Calculated properties

[PBEsol] Ti6RhTe2 (space group P-62m): phonon-limited resistivity at 300 K = 79.7 μΩ cm
[PBEsol] Pd₇Cu (space group Fm-3m, no. 225): density of states within about 0.2 eV of the Fermi level = 1.498 states/eV per atom, shear modulus (Hill average) = 58.49 GPa, Young's modulus (Hill average) = 159.9 GPa, elastic constant C11 = 246.8 GPa, elastic constant C12 = 177.2 GPa, elastic constant C44 = 82.88 GPa
[SevenNet-0 (machine-learned potential)] BaTiAs₂ (space group P6₃/mmc, no. 194): volume = 25.7 Å³/atom
[LDA] In₄Sn₂SeS (space group I-4, no. 82): energy of formation = -0.22 eV/atom
[rVV10] 1T-palladium diselenide: volume = 21.1 Å³/atom; vs experiment: PdSe2 (Pbca): volume = 21.20 Å³/atom (diffraction)
[HSEsol] ordered Ga₀.₂Al₀.₈P (space group I-4m2, no. 119), at the lattice parameters of GaAl₄As₅: theoretical band gap = 2.35 eV
[WC] RbMoTeO₆ (space group P312, no. 149), -0.5% uniaxial deformation along [0001]: density of states within about 0.2 eV of the Fermi level = 0.208 states/eV per atom
[HISS] CdZnSn2O6 (space group R3): mean electron mass = 0.27 m_e
[LDA] Ag₅Sn (space group C2, no. 5), under biaxial strain of -3% in the (100) plane, other dimensions fixed: density of states within about 0.2 eV of the Fermi level = 0.267 states/eV per atom, energy relative to the unstrained cell = 30.20 meV/atom, mean in-plane stress, positive in tension = -10.32 GPa
[HSE06] Y₆MoO₁₂ (space group R-3, no. 148), -3% uniaxial deformation along [11-20]: theoretical smallest direct gap = 3.714 eV
[r2SCAN+rVV10] BaSeI (space group Immm, no. 71) (remark: doubtful: it includes the strain energy of another functional's geometry): energy of formation = -1.98 eV/atom
[LDA] Co₂AlSi (space group Fm-3m, no. 225): volume = 10.5 Å³/atom
[PBEsol] Rb₂BaThSe₄ (space group P2/m, no. 10): volume = 34.5 Å³/atom
[r2SCAN] Hf₄Mn (space group I4/m, no. 87): volume = 19.7 Å³/atom
[r2SCAN] RbBiSeTe (space group R3m, no. 160): volume = 35.6 Å³/atom
[PBEsol] ZnTiGa2 (space group P4/mmm), on the lattice of MgTiGa2: density of states within about 0.2 eV of the Fermi level = 0.330 states/eV per atom, mean Fermi velocity = 6.255 10⁵ m/s
[r2SCAN] SrNiSi (space group P4/nmm, no. 129): lowest optical phonon at the zone centre (negative if imaginary) = 84.20 cm⁻¹
[r2SCAN] MgLaSn (space group P4/nmm, no. 129): lattice constant a = 4.654 Å, lattice constant c = 7.892 Å, density = 5.478 g/cm³, mean distance to the nearest neighbour = 3.099 Å
[PBEsol] Fr2AsOCl5 (space group I4mm): volume = 29.7 Å³/atom
[HSE06] FrRbAg2Te2 (space group P-3m1), at 4.5 GPa: lattice constant a = 4.727 Å, lattice constant c = 9.935 Å, density = 6.733 g/cm³, mean distance to the nearest neighbour = 3.049 Å, shortest distance from Fr to its first shell of neighbours = 3.804 Å, longest distance from Fr to its first shell of neighbours = 3.812 Å
[r2SCAN] Li₂YSbTe₄ (space group P2/m, no. 10): mean electronic relative permittivity = 11.04, long-wavelength refractive index (mean over directions) = 3.323
[r2SCAN] RuPtGa₂ (space group P4/mmm, no. 123): density of states within about 0.2 eV of the Fermi level = 0.260 states/eV per atom
[PET-MAD-S 1.6 (machine-learned potential)] Ag₄SnSb (space group P4/mmm, no. 123), biaxially strained by +1.5% in the (110) plane (remark: without LO-TO splitting): top optical phonon = 138 cm-1
[HSE06] HfWSi (space group Fmmm, no. 69): density of states within about 0.2 eV of the Fermi level = 0.474 states/eV per atom
[PBEsol] InAl₄SbAs₄ (space group R3m, no. 160), biaxially strained by -1% in the (11-20) plane (remark: without LO-TO splitting): top optical phonon = 378 cm-1
[PBEsol] Rh3Zn (space group Pm-3m): density of states within about 0.2 eV of the Fermi level = 1.157 states/eV per atom, mean Fermi velocity = 3.273 10⁵ m/s, Drude plasma energy (mean over directions) = 5.889 eV, resistivity times mean free path, ρλ (mean over directions) = 6.162 10⁻¹⁶ Ω m²
[AK13] BaMgOS (space group P63mc) (remark: doubtful): mean electron mass = 0.87 m_e
[HSE06] PbGe₃ (space group R3m, no. 160): theoretical band gap = 0.00 eV
[HISS] Ti₃Mo₂Pt (space group P4/mmm, no. 123), 2 GPa (remark: without LO-TO splitting): top optical phonon = 318 cm-1
[r2SCAN] RhPdCu₆ (space group P4/mmm, no. 123), at the lattice parameters of RhNiCu₆: resistivity from phonons at 300 K (in the basal plane) = 6.368 μΩ cm, resistivity from phonons at 300 K (along c) = 5.750 μΩ cm, electron-phonon coupling constant λ = 0.199, electrons' mean free path at 300 K = 17.02 nm
[PBEsol] ZnTe (space group F-43m), -1.5% biaxial strain in the (001) plane: lowest optical phonon at the zone centre (negative if imaginary) = 184.6 cm⁻¹, mean lattice thermal conductivity at 300 K = 21.75 W/(m K), lattice thermal conductivity across the c axis at 300 K = 21.59 W/(m K), lattice thermal conductivity along the c axis at 300 K = 22.09 W/(m K), mean lattice thermal conductivity at 300 K with a single isotope of each element = 22.99 W/(m K); vs experiment: unstrained ZnTe (F-43m): thermal conductivity = 0.18 W/(cm K), or 18 W/(m K) (300 K, lattice part), thermal conductivity = 18 W/(m K) (300 K)
[LDA] BaSnWO₆ (space group P312, no. 149) (remark: doubtful: it includes the strain energy of another functional's geometry): energy of formation = -2.57 eV/atom